DFT results

According to r2SCAN, Bi2Pd2O7 (Fd-3m) has a V/N of 13 A^3/atom.
At the r2SCAN level, MgPdAg2 (P4/mmm) shows a V/N of 16 A^3/atom.
According to r2SCAN+rVV10, NaCl-type SnSb has a V/N of 28 A^3/atom. Measurements on it find a volume of 28.79 Å³/atom (diffraction).
According to r2SCAN, Ca3Pd2Zn4Ga5 (Immm) has a V/N of 18 A^3/atom.